Simulation summary

Al₂GaN₃ (P3̄m1) | PBEsol | bulk modulus: 253 GPa
AgNSc₃ (Pm3̄m) | r²SCAN | bulk modulus: 113 GPa
PbPd₃ (Pm3̄m) | rev-vdW-DF2 | bulk modulus: 131 GPa
WC-type NbN (P-6m2) | LDA | bulk modulus: 354 GPa [measured: NbN (hexagonal epsilon-NbN, P63/mmc): bulk modulus = 360 GPa (powder, synchrotron XRD in diamond-anvil cell)]
hcp Ru (P63/mmc) | PBEsol | bulk modulus: 349 GPa [measured: bulk modulus = 320.8 GPa (hcp)]
hexagonal close-packed Y | PBEsol | bulk modulus: 42 GPa [measured: bulk modulus = 40 GPa (hcp, equation of state fit)]
L21 GaHfNi₂ | LDA | bulk modulus: 196 GPa
SnGeSSe (R3m), -1.5% biaxial strain in the (0001) plane | PBEsol | bulk modulus: 50 GPa